Calculated properties

Co2VSn (Fm-3m) | r2SCAN | V/N: 13.3 A^3/atom; vs lab value: volume = 13.46 Å³/atom (diffraction)
Ag14InAl (Amm2) | r2SCAN | silver 4d density of states at the Fermi energy per eV per silver atom: 0.042 | indium 5s density of states at the Fermi energy per eV per indium atom: 0.12 | indium 5p density of states at the Fermi energy per eV per indium atom: 0.40 | aluminum 3p density of states at the Fermi energy per eV per aluminum atom: 0.44